DFT results

Ti4AlN3 in P63/mmc, hexagonal, (10-10) plane strained biaxially by +1% by HSE12s => volume 11.2 Å³ per atom [lab value: unstrained Ti4AlN3 (P63/mmc): volume 11.33 Å³/atom (diffraction)]
BeSiN2 in Pca21, orthorhombic by DFT-PBEsol => volume 8.5 Å³ per atom [lab value: BeSiN2 (Pna21): volume 8.36 Å³/atom (diffraction)]
Mn2CuGaN in P4/mmm, tetragonal by DFT-PBEsol (remark: not the ground state) => volume 11.0 Å³ per atom
InGa6As7 in R3m, rhombohedral by DFT-r2SCAN => volume 23.6 Å³ per atom
Hf2Cu2PbSiAs2 in P-4m2, tetragonal by r2SCAN+SOC => volume 17.3 Å³ per atom
AgNi2AsO6 in R3, rhombohedral, ISPIN = 1 by DFT-PBEsol => volume 10.0 Å³ per atom
TaSi5C6 in P-4m2, tetragonal by DFT-r2SCAN => volume 11.0 Å³ per atom
Ga2Se3S2 in Cm, monoclinic by r2SCAN+D3(BJ) => volume 22.9 Å³ per atom
BaCoS2O8 in R-3, rhombohedral by DFT-PBEsol => volume 12.4 Å³ per atom
TaMo15 in Pm-3m, +1.5% biaxial strain in the (001) plane by DFT-PBEsol => volume 15.7 Å³ per atom
Lu2Cu2SrPbTe6 in Amm2, orthorhombic by MACE-MPA-0 (machine-learned potential) => volume 29.2 Å³ per atom
Nb3Mo2WC2N4 in Cm, monoclinic by DFT-r2SCAN => volume 10.6 Å³ per atom
TiNb4C4 in I4/m, tetragonal by DFT-r2SCAN => volume 12.3 Å³ per atom
Sn2CdHgS4 in P2/m, monoclinic by DFT-r2SCAN => volume 26.0 Å³ per atom
Rb2NbCl6 in Fm-3m, cubic by PET-MAD-S 1.6 (machine-learned potential) => volume 28.5 Å³ per atom
Mn6Ge2P in P-62m, hexagonal, ISPIN = 1 by DFT-PBEsol => volume 11.1 Å³ per atom
Hf6RhIn2 in P-62m by DFT-PBEsol => volume 20.6 Å³ per atom
Nb11Cr in Cmmm, orthorhombic by DFT-HSE06 => volume 17.3 Å³ per atom
Mg3Cd2HgSe6 in P3m1, trigonal by SG4 => volume 27.3 Å³ per atom
Cu2ZnGeSTe3 in Cm, monoclinic, (001) plane strained biaxially by +2.4% by MACE-MPA-0 (machine-learned potential) => volume 26.3 Å³ per atom
Pb5CdS6 in P-3m1, trigonal, under an applied pressure of 2 GPa by PET-MAD-S 1.6 (machine-learned potential) => volume 24.8 Å³ per atom
Ag5Al4 in P63/mcm, hexagonal by PET-MAD-S 1.6 (machine-learned potential) => volume 16.7 Å³ per atom
CsMg2Cu2As3 in Pmmm, orthorhombic, under an applied pressure of 1 GPa by DFT-r2SCAN => volume 22.8 Å³ per atom
Na2BaSiSe4 in I-42m, tetragonal by DFT-HSE06 => volume 28.2 Å³ per atom